First-principles data

Crystal  Symmetry  System  Functional  Result  experimental value
Cs$_2$AgBiF$_6$  Fm$\bar{3}$m  -  MACE-MPA-0 (machine-learned potential)  lowest zone-centre optic mode frequency (negative when imaginary) -30.41 cm^-1  -
MoSTe  P63mc  -  PBE+D3(BJ)  a-axis lattice constant 3.317 Å; cell parameter along the c axis 12.76 Å; theoretical density 6.981 g/cc; nearest-neighbor distance averaged over all atoms 2.515 Å  -
Cu$_2$SSe  P3m1  ε$_{biax}$ = +1% in the (0001) plane  PBE  density of states within about 0.4 eV of the Fermi energy 0.334 states/eV per atom  -
IrAuGe$_2$  Pmn2$_1$  -  PBE  atomic volume 17.4 Å3/atom  -
Bi$_2$SeTe$_2$  R$\bar{3}$m  -  vdW-DF-cx  E$_f$ -0.33 eV atom⁻¹  formation enthalpy = -112 kJ/mol
CdZnO$_2$  Pmc2$_1$  -  PBEsol  a-axis lattice constant 3.380 Å; unit-cell edge length b 5.990 Å; cell parameter along the c axis 5.491 Å; theoretical density 6.267 g/cc; nearest-neighbor distance averaged over all atoms 2.025 Å; d$_{min}$(Cd–first shell) 2.183 Å  -
FeNiO$_2$  P4/mmm  -2.25% (001) biaxial strain, out-of-plane dimension fixed  PBE  density of states within about 0.2 eV of the Fermi energy 0.948 states/eV per atom; mean magnitude of the group velocity on the Fermi surface 1.386 10⁵ m/s; spin polarisation of the electronic states near the Fermi level -83.90 %; largest on-site spin moment 3.684 μ_B  -
HfSc3N4  Pm-3m  +1.5% uniaxial strain along [001]  PBE  lowest zone-centre optic mode frequency (negative when imaginary) 180.8 cm^-1  -
TiMoPt$_2$Ni$_2$  C2/m  +2% (001) biaxial strain, out-of-plane dimension fixed  PBE  nearest-neighbor distance averaged over all atoms 2.661 Å; d$_{min}$(Ti–first shell) 2.736 Å; longest Ti–X distance (X = first-shell neighbor) 2.837 Å  -
MgZn6O7  R3m  +3% biaxial strain in the (0001) plane  rigid-ion Morse (force field)  strain energy per atom 15.80 meV/atom; avg. in-plane stress (+ = tension) 7.005 GPa  -
PbAs$_2$O$_6$  P$\bar{3}$1m  -  PBE  isotropic shear modulus μ (Hill approximation) 54.38 GPa; isotropic Young's modulus in the Voigt–Reuss–Hill (VRH) scheme 140.5 GPa; single-crystal elastic constant C11 251.9 GPa; single-crystal elastic constant C12 101.0 GPa; single-crystal elastic constant C13 57.22 GPa  -
Ti$_4$GaAl$_3$  Cmmm  -  optB88-vdW  density of states within about 0.2 eV of the Fermi energy 0.843 states/eV per atom  -
fluorite-type NiSi$_2$  -  -  PBEsol  lowest zone-centre optic mode frequency (negative when imaginary) 310.5 cm^-1  -
NbSeTe  P3m1  +2.25% biaxial strain in the (0001) plane, other dimensions held  LDA  calculated energy band gap 0.00 eV  -
Y$_2$MnSe$_4$  Fd$\bar{3}$m  -  MACE-MPA-0 (machine-learned potential)  atomic volume 28.3 Å3/atom  -
brookite (TiO$_2$)  -  +1.5% uniaxial deformation along [010]  rigid-ion Morse (force field)  strain energy per atom 1.905 meV/atom; uniaxial tensile stress (negative in compression) 3.773 GPa  -
WMoS$_3$Se  P3m1  ε$_{biax}$ = -1% in the (0001) plane  HSE06@PBE  calculated E$_g$ (direct) 1.972 eV  -
Ru$_3$Fe$_3$S$_8$  R$\bar{3}$m  -  r²SCAN+rVV10  density of states within about 0.4 eV of the Fermi energy 0.785 states/eV per atom; spin polarisation of the electronic states near the Fermi level 5.88 %; largest on-site spin moment 2.596 μ_B  -
SnReS$_2$Se$_2$  P3m1  +1.5% (0001) biaxial strain, out-of-plane dimension fixed  r2SCAN  density of states within about 0.2 eV of the Fermi energy 0.345 states/eV per atom  -
Cd$_3$Zn$_3$S$_4$Se$_2$  P3m1  -  PBE  E$_f$ -0.66 eV atom⁻¹  -
Na$_2$SO$_4$-V  -  -  PBEsol  atomic volume 12.7 Å3/atom  volume = 12.67 Å³/atom (diffraction)
Ge3Hf3N8  P-6  -3% biaxial strain in the (0001) plane, other dimensions held  PBEsol  conduction-band effective mass 0.32 m₀  -
Mo$_2$Se$_3$Te  P3m1  -  rev-vdW-DF2  a-axis lattice constant 3.360 Å; cell parameter along the c axis 13.27 Å; theoretical density 7.121 g/cc; nearest-neighbor distance averaged over all atoms 2.575 Å; d$_{min}$(Mo–first shell) 2.541 Å; longest Mo–X distance (X = first-shell neighbor) 2.714 Å  -
SnSiO$_4$  P2  at 6 GPa  PBE  calculated E$_g$ (direct) 2.464 eV  -